DFT results

| Compound | Space group | Case | Functional | Remark | Result | measured |
|---|---|---|---|---|---|---|
| MoSSe | Cm | - | CHGNet 0.3.0+D3(BJ) (machine-learned potential) | - | cell volume per atom 18.4 Å³ per atom | - |
| Zr5TiSn2 | I4/mmm | - | HSE12s | without LO-TO splitting | highest optical phonon frequency at Γ 202 cm^-1 | - |
| TlGaSSe | C2/m | - | r2SCAN+rVV10 | - | cell volume per atom 24.6 Å³ per atom | - |
| Cd7S3SeTe3 | R3m | - | hybrid DFT (HSE06) | - | cell volume per atom 30.0 Å³ per atom | - |
| Ga2CS | I-42d | - | DD-r2SCANH | - | theoretical band-gap energy 2.79 eV | - |
| CaInICl2 | Cmc21 | - | DFT (r2SCAN) | - | E_form -1.84 eV per atom | - |
| Zr3Rh2In3 | P-62m | - | hybrid DFT (HSE06) | - | D(E) averaged from about 0.2 eV below to about 0.2 eV above EF 0.335 states/eV per atom | - |
| tetragonal zircon bismuth vanadium tetraoxide | I4_1/amd | - | hybrid DFT (HSE06) | - | theoretical band-gap energy 3.73 eV | - |
| HgScAu2Si2 | P-6m2 | - | DFT (r2SCAN) | - | E_form -0.33 eV per atom | - |
| AlB3N4 | P-43m | pressurized to 4 GPa | GLLB-SC | - | theoretical band-gap energy 5.89 eV | - |
| Rb2PdH2 | I4/mmm | - | TM | - | average electron effective mass 0.33 m₀ | - |
| Ruddlesden-Popper Ba2SnO4 | I4/mmm | +0.8% biaxial strain in the (001) plane | PET-OMat-S (machine-learned potential) | - | cell volume per atom 17.3 Å³ per atom | unstrained Ba2SnO4 (I4/mmm): volume = 16.17 Å³/atom (diffraction) |